crystal & space group & system & method & volume [Å³/atom] & observed \\
\hline
tetragonal TiHfPb2O6 & I4/m, #87 & -1.5% isotropic strain within the (001) plane & DFT (PBE) & 13 & - \\
tetragonal GaPb4 & I4/mmm, #139 & - & DFT (PBEsol) & 28 & - \\
cubic TiPbBa2O6 & Fm-3m, #225 & - & r2SCAN+rVV10 & 14 & - \\
trigonal HgS & P3_121, #152 & - & LAK & 23 & volume = 23.55 Å³/atom (diffraction) \\
rhombohedral AlYSc2O6 & R3, #146 & - & MACE-MPA-0 (machine-learned potential) & 12 & - \\
Cd6ZnSeTe6 & Cm & - & DFT (PBE) & 34 & - \\
rhombohedral LiNO3 & R3m, #160 & - & r2SCAN+D3(BJ) & 11 & - \\
zinc-blende ScN & F-43m, #216 & - & rSCAN & 14 & ScN (Fm-3m): volume = 10.94 Å³/atom (diffraction) \\
tetragonal SnCSi6 & P-42m, #111 & -0.5% isotropic strain within the (001) plane & SevenNet-l3i5 (machine-learned potential) & 19 & - \\
tetragonal AlZn2V & P4/mmm, #123 & -2% isotropic strain within the (100) plane & DFT (LDA) & 13 & - \\
rhombohedral Ge3C & R3m, #160 & - & DFT (PBE) & 18 & - \\
rhombohedral Na3AsS3 & R3c, #161 & - & SevenNet-0 (machine-learned potential) & 23 & Na3AsS3 (P213): volume = 22.45 Å³/atom (diffraction) \\